| Formula | Space group | Case | experiment | Method | Result |
|---|---|---|---|---|---|
| In6WO12 | R-3 | +1.5% biaxial strain in the (0001) plane | unstrained In6WO12 (R-3): volume = 12.19 Å³/atom (diffraction) | MACE-MPA-0 (machine-learned potential) | volume 13.1 Å^3/atom |
| SnSiC2 | No. 156 | biaxially strained by -2.25% in the (0001) plane, cell otherwise fixed | - | PBEsol | frequency of the lowest Γ-point optical mode (negative values denote imaginary frequencies) 162.0 cm⁻¹ |